Formula; Space group; System; measured; Theory; Volume [Å³/atom]
ZrTaPtZn; P4mm; -; -; PBEsol; 17.0
orthorhombic MgZn4SSe4; Imm2; -; -; PBE+D3(BJ); 22.8
Cs3AlF6; Fm-3m; -; volume 20.26 Å³/atom (diffraction); PBE; 20.9
trigonal Mo2S3Se; P3m1; -; -; PBE+D3(BJ); 17.8
cubic K2SiF6; -; under uniaxial strain of -0.8% in the [001] direction; unstrained K2SiF6 (Fm-3m): volume 14.99 Å³/atom (diffraction); BLYP; 15.0
rhombohedral TaVC2; R-3m; -; -; LDA; 9.7
rhombohedral Na6PBi; R-3m; biaxial ε_∥ = +3.6%, (0001) plane; -; SevenNet-0 (machine-learned potential); 26.9
β-cristobalite SiO2; I-42d; biaxial ε_∥ = +1%, (001) plane; unstrained SiO2 (P3221): volume 12.56 Å³/atom (diffraction); PBE; 15.9
Rb3KMn2F12; P-4m2; -; -; PBE+U; 17.8
orthorhombic SiGe; Pmma; under an applied pressure of 6 GPa; -; PBEsol+D3(BJ); 19.7
trigonal In2AlN3; P-3m1; under an applied pressure of 4 GPa; -; LDA; 10.6
orthorhombic HfZr2N3; Immm; biaxial ε_∥ = -1%, (100) plane; -; r²SCAN; 11.7